Calculated properties

ordered InP<sub>0.5</sub>Sb<sub>0.5</sub> in R-3m, No. 166
functional: DFT-PBE
unit-cell edge length a: 4.002 Å
lattice constant c: 21.68 Å
theoretical density: 6.335 g/cm3
mean nearest-neighbor separation: 2.855 Å
min. internuclear distance: 2.770 Å

Ta in Im-3m
functional: DFT-PBEsol
unit-cell edge length a: 3.280 Å
measured: a = 3.3 Å (bcc, bulk)

LuOs<sub>3</sub>B<sub>2</sub> in P6/mmm, No. 191, P replacing B, 1-in-12 replacement
functional: DFT-r2SCAN
unit-cell edge length a: 5.525 Å
lattice constant c: 3.040 Å
mean dopant-site bond length (CN = 6): 2.301 Å
relative variation of the volume per atom: 1.739 %

TlI in Fm-3m, Se substituting for I, 1 in 16
functional: DFT-PBE
unit-cell edge length a: 7.039 Å
mean dopant-site bond length (CN = 6): 3.184 Å
relative variation of the volume per atom: -3.193 %

Ga<sub>2</sub>AlInO<sub>6</sub> in Cm, No. 8, Si replacing Ga (4-fold site), 1-in-6 replacement
functional: DFT-PBE
unit-cell edge length a: 12.79 Å
unit cell dimension b: 3.139 Å
lattice constant c: 5.940 Å
mean dopant-site bond length (CN = 4): 1.665 Å
relative variation of the volume per atom: 0.528 %

Cu3Al in Pmmn
functional: DFT-r2SCAN
unit-cell edge length a: 4.191 Å
unit cell dimension b: 5.133 Å
lattice constant c: 4.484 Å

Ga<sub>4</sub>Al<sub>2</sub>N<sub>3</sub>P<sub>3</sub> in P3m1, No. 156, C replacing N (site 1 of 3), x_C = 16.7%
functional: DFT-PBEsol
unit-cell edge length a: 3.458 Å
lattice constant c: 17.61 Å
mean dopant-site bond length (CN = 4): 2.029 Å
relative variation of the volume per atom: 0.428 %

Co3S4 in Fd-3m
functional: DFT-PBE
unit-cell edge length a: 9.292 Å
measured: a = 9.401 Å (linnaeite, spinel type, 298 K, X-ray diffraction)

InGaAsSb in P3m1, No. 156
functional: DFT-PBE
unit-cell edge length a: 4.368 Å
lattice constant c: 7.203 Å

HfTiO4 in Cm, N substituting for O (next to 1 Hf and 2 Ti), 4.17% N
functional: DFT-PBE
unit-cell edge length a: 12.93 Å
unit cell dimension b: 3.905 Å
lattice constant c: 6.830 Å
mean dopant-site bond length (CN = 3): 2.120 Å
relative variation of the volume per atom: 0.724 %

La<sub>4</sub>S<sub>5</sub>O in Cm, No. 8
functional: DFT-PBE
unit-cell edge length a: 17.10 Å
unit cell dimension b: 4.284 Å
lattice constant c: 7.790 Å
theoretical density: 4.719 g/cm3
mean nearest-neighbor separation: 2.682 Å
conventional unit-cell parameter β: 115.5 deg

ordered Ge<sub>0.25</sub>Si<sub>0.75</sub> in Cmcm, No. 63
functional: DFT-PBE
unit-cell edge length a: 7.829 Å
unit cell dimension b: 11.07 Å
lattice constant c: 3.912 Å
theoretical density: 3.074 g/cm3
mean nearest-neighbor separation: 2.387 Å
average bond length from Ge to its 4 closest atoms: 2.423 Å

rhombohedral AuCrS2 in #166
functional: DFT-PBEsol
unit-cell edge length a: 3.451 Å
lattice constant c: 21.28 Å
measured: a = 3.502, c = 21.531 Å (powder X-ray diffraction)

GaAl<sub>2</sub>N<sub>3</sub> in P3m1, No. 156, Sn replacing Ga, 1-in-4 replacement
functional: DFT-PBEsol
unit-cell edge length a: 3.155 Å
lattice constant c: 7.756 Å
mean dopant-site bond length (CN = 4): 2.081 Å
relative variation of the volume per atom: 3.424 %

Ga<sub>2</sub>NP in R3m, No. 160
functional: DFT-PBEsol
unit-cell edge length a: 3.509 Å
lattice constant c: 17.49 Å

O3-NaRhO<sub>2</sub>, Ni replacing Rh, +0.75% biaxial strain in the (0001) plane, 1/7 doping
functional: DFT-PBEsol
unit-cell edge length a: 3.145 Å
lattice constant c: 15.11 Å
mean dopant-site bond length (CN = 6): 2.090 Å
relative variation of the volume per atom: -0.107 %

HfZr7N8 in C2/m, C substituting for N (site 3 of 3), 6.25% C
functional: DFT-PBE
unit-cell edge length a: 11.27 Å
unit cell dimension b: 6.504 Å
lattice constant c: 5.625 Å
mean dopant-site bond length (CN = 6): 2.285 Å
relative variation of the volume per atom: 0.511 %

Ru<sub>3</sub>Co in C2/m, No. 12
functional: DFT-PBEsol
unit-cell edge length a: 8.349 Å
unit cell dimension b: 5.258 Å
lattice constant c: 6.160 Å
theoretical density: 11.99 g/cm3
mean nearest-neighbor separation: 2.555 Å
conventional unit-cell parameter β: 132.1 deg

SiC in Pmm2, No. 25, N replacing C (next to 4 C), +2.4% biaxial strain in the (010) plane, 1/16 doping
functional: DFT-PBE
unit-cell edge length a: 2.970 Å
unit cell dimension b: 6.715 Å
lattice constant c: 4.484 Å
mean dopant-site bond length (CN = 4): 1.800 Å
relative variation of the volume per atom: 0.476 %

sulvanite-type Cu<sub>3</sub>TaSe<sub>4</sub>
functional: DFT-r2SCAN
unit-cell edge length a: 5.666 Å
theoretical density: 6.274 g/cm3
mean nearest-neighbor separation: 2.445 Å
average bond length from Se to its 4 closest atoms: 2.448 Å
measured: a = 5.654 Å (powder)

Ag, (001) film, about 10 Å thick
functional: DFT-PBE
unit-cell edge length a: 2.933 Å
mean nearest-neighbor separation: 2.910 Å
distance between the outermost atomic planes: 8.219 Å

wurtzite GaSb
functional: DFT-PBEsol
unit-cell edge length a: 4.306 Å
lattice constant c: 7.098 Å
theoretical density: 5.579 g/cm3
mean nearest-neighbor separation: 2.642 Å
min. internuclear distance: 2.642 Å
measured: GaSb (F-43m): density = 5.619 g/cm³ (single crystal, 293 K)

HfTi2GeO8 in C222
functional: DFT-PBEsol
unit-cell edge length a: 5.359 Å
unit cell dimension b: 9.819 Å
lattice constant c: 5.369 Å
theoretical density: 5.582 g/cm3
mean nearest-neighbor separation: 1.919 Å
average bond length from Ge to its 6 closest atoms: 1.907 Å

ordered Sn<sub>0.2</sub>Ge<sub>0.4</sub>Si<sub>0.4</sub> in Cm, No. 8
functional: DFT-PBEsol
unit-cell edge length a: 13.45 Å
unit cell dimension b: 4.063 Å
lattice constant c: 9.960 Å

K<sub>2</sub>WCl<sub>6</sub> in Fm-3m, No. 225, Tl replacing K, 1-in-8 replacement
functional: DFT-PBE
unit-cell edge length a: 10.00 Å
mean dopant-site bond length (CN = 12): 3.543 Å
relative variation of the volume per atom: 0.277 %

ordered In<sub>0.4</sub>Ga<sub>0.6</sub>As in Cm, No. 8, Pb replacing In (site 2 of 2), 1-in-6 replacement
functional: DFT-r2SCAN
unit-cell edge length a: 7.212 Å
unit cell dimension b: 4.163 Å
lattice constant c: 17.14 Å
mean dopant-site bond length (CN = 4): 2.728 Å
relative variation of the volume per atom: 1.892 %

ordered BiI<sub>0.75</sub>Br<sub>0.25</sub> in Cm, No. 8, Si replacing Bi (site 3 of 4), 1-in-12 replacement
functional: PBE+D3(BJ)
unit-cell edge length a: 14.43 Å
unit cell dimension b: 4.298 Å
lattice constant c: 10.40 Å
mean dopant-site bond length (CN = 5): 2.846 Å
relative variation of the volume per atom: -2.074 %

Li<sub>2</sub>TaNbO<sub>6</sub> in R3, No. 146, Mg replacing Li (site 1 of 2), 1-in-8 replacement
functional: DFT-PBE
unit-cell edge length a: 5.202 Å
lattice constant c: 13.98 Å
mean dopant-site bond length (CN = 6): 2.128 Å
relative variation of the volume per atom: 0.629 %

IrRh<sub>2</sub> in P-3m1, No. 164
functional: DFT-PBE
unit-cell edge length a: 2.719 Å
lattice constant c: 6.671 Å
theoretical density: 15.48 g/cm3
mean nearest-neighbor separation: 2.715 Å
min. internuclear distance: 2.715 Å

Y3C2I in P-3m1
functional: DFT-r2SCAN
unit-cell edge length a: 3.740 Å
lattice constant c: 10.40 Å

Si3CGe2 in Cm, N substituting for C (site 2 of 2), 1 in 6
functional: DFT-r2SCAN
unit-cell edge length a: 13.54 Å
unit cell dimension b: 3.635 Å
lattice constant c: 8.607 Å
mean dopant-site bond length (CN = 4): 2.074 Å
relative variation of the volume per atom: -0.017 %

TiAlO3 in R3c
functional: DFT-PBEsol
unit-cell edge length a: 4.959 Å
lattice constant c: 13.33 Å